Calculated properties

Crystal; Symmetry; Case; experiment; Theory; Remark; Result
3C-silicon carbide; -; -; volume = 10.35 Å³/atom (diffraction); PBEsol; -; cell volume per atom 10 Å³/atom
gallium selenide; -; sheet, under an in-plane biaxial strain of +1.6%; -; PBEsol; -; electron affinity (EA) 4.1 eV
ordered Ga₀.₅Al₀.₅P; R3m, no. 160; under biaxial strain of +4.5% in the (0001) plane; -; PBEsol; -; "cell length a 4.031 angstrom; lattice parameter c 18.50 angstrom; density 3.037 g/cc; ⟨d_NN⟩ 2.368 angstrom; minimum distance from Ga to its nearest neighbors 2.368 angstrom; longest Ga bond length in the first coordination shell 2.437 angstrom"
ordered In₀.₂₅Ga₀.₂₅Sc₀.₅N; R3m, no. 160; under biaxial strain of -1.5% in the (0001) plane; -; PBE; -; cell volume per atom 14 Å³/atom
ordered PtPdGe₀.₅Si₁.₅; Pm, no. 6; 15 GPa; -; LDA; -; density of states within about 0.2 eV of the Fermi energy 0.234 states/eV per atom
wurtzite indium nitride; P6₃mc, no. 186; -; band gap = 0.7 eV (photoluminescence); TASK; -; calculated VBM–CBM gap 0.5 eV
half-Heusler HfNiSn; F-43m; -1.5% uniaxial strain along [111]; -; PBE; -; lowest zone-center optical phonon frequency (negative if imaginary) 166.3 cm⁻¹
indium niobate; P4̄m2, no. 115; 2 GPa; -; PBEsol; -; directionally averaged hole effective mass (harmonic mean) 1.514 m_0
Ru₃Ir₂Co intermetallic; C2/m, no. 12; -; -; PBEsol; -; "minimum distance from Co to its nearest neighbors 2.585 angstrom; longest Co bond length in the first coordination shell 2.659 angstrom"
sodium silver chloride NaAgCl₂; P4/mmm, no. 123; -; -; PBEsol; -; formation energy per atom -1.1 eV atom⁻¹
yttrium indium nitride YIn₅N₆; P2/m, no. 10; -; -; LDA; doubtful: it includes the strain energy of another functional's geometry; formation energy per atom -0.4 eV atom⁻¹
NaIn₃ intermetallic; Pm3̄m, no. 221; constrained to the NaPb₃ lattice; -; WC+SOC; doubtful; avg. Fermi velocity v_F 9.756 10⁵ m/s